Simulation summary

hexagonal GaVC2 [P63mc] by revPBE -> electron effective mass m* 0.78 m₀
trigonal W2Mo2S5Se3 [P3m1], Se_S⁰ (site 3 of 5), 36-atom supercell, elemental reference states by PBE+D3(BJ) -> ΔE_f 0.56 eV
rhombohedral Cu2Ti3TeP6O24 [R3] by DFT-PBEsol -> enthalpy of formation -2.20 eV/atom
SnSSe [P21/m] by PBE+rVV10L -> theoretical E_g 0.74 eV [expt.: SnSSe (alloy, P-3m1): band gap = 1.59 eV (nanostructure, diffuse reflectance)]